Simulation summary

We ran HSE on cesium lithium copper bromide (Cs3LiCu2Br8) [P-3m1] and found that its calculated band-gap energy is 1.03 eV.

We ran HSE on CsCeSeF2 [Cmcm] and found that its calculated band-gap energy is 1.99 eV.

Measurements on CuSCN (phase not stated) find a band gap of 3.4 eV. We ran G0W0 from r²SCAN, plus r²SCAN's shift by spin-orbit coupling on CuSCN [Pbca] (on the r2SCAN structure) and found that its calculated band-gap energy is 4.01 eV.

Experiment gives Ag8SnSe6 (Pmn21) a band gap of 0.8 eV (powder, optical absorption). When β-Ag8SnSe6 (at the r2SCAN geometry) is calculated with G0W0 from r²SCAN, plus r²SCAN's shift by spin-orbit coupling (remark: it relaxed far from the starting structure), the calculated band-gap energy is 0.88 eV.

In experiments on AgSbO3 (Fd-3m), the optical gap is 2.3 eV (at room temperature, by spectroscopic ellipsometry, on a polished pressed pellet). When defect pyrochlore AgSbO3 is calculated with GW (G0W0 from r²SCAN), the calculated band-gap energy is 2.71 eV.

We ran HSE on potassium barium iron chloride (KBaFe2Cl8) [P-1] and found that its calculated band-gap energy is 0.51 eV.

When Ba2ZnRuO6 [Fm-3m] is calculated with HSE, the calculated band-gap energy is 0.84 eV.

When Ag2HgGeS4 [Pc] is calculated with GW (G0W0 from r²SCAN), the calculated band-gap energy is 1.72 eV.

When calcium vanadium oxide (CaV2O6) [C2/m] (at the r2SCAN geometry) is calculated with G0W0 from r²SCAN, the calculated band-gap energy is 4.88 eV.

We ran HSE on bismuth manganese chromium oxide (BiMnCr2O8) [Cmmm] and found that its calculated band-gap energy is 0.66 eV.

When AgCu2NbSe4 [P-42m] is calculated with GW (G0W0 from r²SCAN), the calculated band-gap energy is 2.23 eV.

We ran HSE on lithium nickel rhodium oxide (LiNiRhO4) [Imma] and found that its calculated band-gap energy is 0.76 eV.

When sodium calcium bismuth oxide (Na2Ca3BiO6) [C2/m] is calculated with HSE, the calculated band-gap energy is 1.10 eV.

We ran GW (G0W0 from r²SCAN) on 2H delafossite CuInO2 and found that its calculated band-gap energy is 1.78 eV.

When potassium silver nickel fluoride (K3Ag2NiF9) [P-3m1] is calculated with HSE, the calculated band-gap energy is 0.31 eV.

We ran GW (G0W0 from r²SCAN) on magnesium rhodium fluoride (MgRhF6) [R-3] and found that its calculated band-gap energy is 1.78 eV.

Experiment gives Na2Ti6O13 (C2/m) a band gap of 3.5 eV (powder). We ran G0W0 from r²SCAN on Na2Ti6O13 [C2/m] (on the r2SCAN structure) and found that its calculated band-gap energy is 4.72 eV.

We ran HSE on potassium erbium neptunium selenide (K2Er2NpSe6) [C2/m] (remark: 4f levels left out) and found that its calculated band-gap energy is 2.42 eV.

We ran GW (G0W0 from r²SCAN) on VBO4 [I-4] and found that its calculated band-gap energy is 5.09 eV.

Experiment gives BiCuOSe (P4/nmm) a band gap of 0.8 eV (tetragonal ZrCuSiAs type, powder, 300 K, UV-Vis diffuse reflectance). We ran G0W0 from HSE06 on BiCuOSe [P4/nmm] (at the r2SCAN geometry) and found that its calculated band-gap energy is 1.28 eV.

When barium rhodium hafnium oxide (Ba3Rh2HfO9) [P-3m1] is calculated with HSE, the calculated band-gap energy is 0.96 eV.

We ran HSE on cesium lithium manganese bromide (Cs2LiMnBr6) [P-3m1] and found that its calculated band-gap energy is 0.19 eV.

Experiment gives ThOTe (P4/nmm) an optical gap of 1.45 eV (at an unstated temperature, by optical absorption, on a single crystal). We ran G0W0 from PBE on ThOTe [P4/nmm] (at the r2SCAN geometry) (remark: it relaxed far from the starting structure) and found that its calculated band-gap energy is 1.69 eV.

We ran HSE on rubidium cobalt chloride (Rb6Co3Cl14) [P1] and found that its calculated band-gap energy is 1.16 eV.

When Ba2CuO2Br [R-3m] is calculated with GW (G0W0 from r²SCAN), the calculated band-gap energy is 4.26 eV.

When PbVO3Cl (Pnma) is measured, the band gap is 2.25 eV (powder, diffuse reflectance). When PbVO3Cl [Pnma] (geometry optimized at the r²SCAN+rVV10 level) is calculated with G0W0 from HSE06, the calculated band-gap energy is 3.78 eV.

When calcium titanium fluoride (CaTiF6) [Fm-3m] is calculated with GW (G0W0 from r²SCAN), the calculated band-gap energy is 9.36 eV.

We ran HSE on cesium rubidium aluminum fluoride (CsRbAlF6) [P3m1] and found that its calculated band-gap energy is 0.82 eV.

Experiment gives AgCuS (room-temperature orthorhombic (beta), Cmc21) a band gap of 0.9 eV (optical diffuse reflectance). We ran GW (G0W0 from r²SCAN) on silver copper sulfide (AgCuS) [Cmcm] and found that its calculated band-gap energy is 0.88 eV.

When NiP2 (C2/c) is measured, the optical gap is 0.73 eV (298 K). When monoclinic NiP2 (at the r2SCAN geometry) is calculated with G0W0 from HSE06, the calculated band-gap energy is 0.97 eV.

In experiments on BaSrTi2O6 (alloy, Pm-3m), the band gap is 3.46 eV (film, optical absorption edge). When barium strontium titanium oxide (BaSrTi2O6) [Fm-3m] (at the r2SCAN geometry) is calculated with G0W0 from r²SCAN, the calculated band-gap energy is 3.31 eV.

When tetragonal scheelite BiVO4 (at the r2SCAN geometry) is calculated with G0W0 from PBE, the calculated band-gap energy is 3.33 eV.